HfTaSi₂ in Pmmm by PET-MAD-S 1.6 (machine-learned potential) => bulk modulus B 139 GPa
Li₂PdH₄ in I4/mmm by DFT (PBE) => bulk modulus B 30 GPa
InSb3Se2Te4 in Pm by PET-MAD-S 1.6+D3(BJ) (machine-learned potential) => bulk modulus B 31 GPa
Fe4Ni in Fmmm by EAM (force field) => bulk modulus B 159 GPa; vs measured: Fe0.8Ni0.2 (alloy, ε (hcp), P63/mmc): bulk modulus = 171.8 GPa (high-pressure phase, extrapolated to zero pressure, diamond-anvil XRD)
B6N5Sb in Cm by GFN1-xTB (tight binding) (remark: doubtful: the cell is unstable against strain in DFT) => bulk modulus B 241 GPa
Ga₃P₂As in Imm2, lattice parameters set to In₃P₂As values by DFT (PBEsol) => bulk modulus B 21 GPa
chalcopyrite lithium thioindate by DFT (PBE) => bulk modulus B 37 GPa
CsCl-type SiRu in Pm-3m by r2SCAN+SOC => bulk modulus B 282 GPa
TaWIr2 in P4/mmm by MACE-MPA-0 (machine-learned potential) => bulk modulus B 317 GPa
Pt₇Li in Fm3̄m, lattice parameters set to Pt₇Cu values by PET-OMat-S (machine-learned potential) => bulk modulus B 204 GPa
gamma-iron by PET-OMat-S (machine-learned potential) (remark: not the ground state) => bulk modulus B 106 GPa; vs measured: bulk modulus = 127 GPa (fcc, zero-pressure term of linear pressure fit, synchrotron X-ray diffraction)
iridium by DFT (PBEsol) => bulk modulus B 391 GPa; vs measured: bulk modulus = 360 GPa (fcc, 300 K, synchrotron powder XRD in diamond-anvil cell)
L12 yttrium trialuminide by vdW-DF-cx => bulk modulus B 79 GPa
Ti₄InAlC₂ in P6̄m2 by PET-OMAD-S (machine-learned potential) => bulk modulus B 130 GPa
ScCu2AlO4 in P-3m1 by DFT (PBEsol) => bulk modulus B 160 GPa
LiMgAuSn in F4̄3m by vdW-DF-cx => bulk modulus B 67 GPa
In₂Ga₃P₂As₃ in Cm by MACE-MPA-0 (machine-learned potential) => bulk modulus B 63 GPa
TiNb₆N₇ in R3̄m by PET-OMat-S (machine-learned potential) => bulk modulus B 274 GPa
β-strontium disilicide by DFT (PBEsol) => bulk modulus B 59 GPa; vs measured: SrSi2 (SrSi2 type, P4332): bulk modulus = 50.3 GPa
Ba2TiPbO6 in P4mm by MACE-MPA-0 (machine-learned potential) => bulk modulus B 107 GPa
TiVC₂ in P4/mmm by DFT (PBEsol) => bulk modulus B 296 GPa
Ba₂ZrNbO₆ in Fm3̄m by DFT (PBEsol) => bulk modulus B 174 GPa
Ni in Fm-3m by DFT-LDA => bulk modulus B 256 GPa; vs measured: bulk modulus = 186 GPa (isothermal)
ordered GeS₀.₅Se₀.₅ in R3̄m by DFT (PBE) => bulk modulus B 61 GPa